full-Heusler LiPd2Ge: theory against experiment

Debye temperature. Calculations give 247 K with DFT-LDA, 245 K with optB86b-vdW, 294 K with HSE06 hybrid DFT, 251 K with GGA-PBEsol, 259 K with AM05, 246 K with GGA-PBE, 364 K with r2SCAN0, 259 K with r2SCAN meta-GGA, 245 K with revPBE, 266 K with PBE+D3, 178 K with vdW-DF2, 351 K with PBE0, 263 K with r2SCAN+D4 and 298 K with HSEsol. In the lab it is 244 K (from the heat capacity's T³ term, on a polycrystal).

Lattice constant a. Calculations give 6.296 Å with vdW-DF2, 5.991 Å with GGA-PBEsol, 6.027 Å with r2SCAN meta-GGA, 6.132 Å with rVV10, 6.08 Å with GGA-PBE, 6.006 Å with vdW-DF-cx, 5.988 Å with r2SCAN0, 6.042 Å with rev-vdW-DF2, 5.935 Å with revPBE+D3, 6.019 Å with PBE0, 5.989 Å with SCAN, 6.007 Å with r2SCAN+D4, 5.926 Å with DFT-LDA and 6.018 Å with HSE06 hybrid DFT. In the lab it is 6.008 Å (Heusler L21, 300 K, powder XRD) and 6.01 Å (Heusler (L2_1A type), X-ray diffraction).

Band gap. Calculations give 0.00 eV with PBE+rVV10L, 0.00 eV with AM05, 0.00 eV with rSCAN, 0.00 eV with DFT-LDA, 0.00 eV with SCAN, 0.00 eV with PBE+SOC, 0.00 eV with r2SCAN+rVV10, 0.00 eV with rev-vdW-DF2, 0.00 eV with GGA-PBE, 0.00 eV with MS2, 0.00 eV with GGA-PBEsol, 0.00 eV with LDA (VWN), 0.00 eV with r2SCAN meta-GGA and 0.00 eV with WC. In the lab it is 0 eV (a metal, no gap).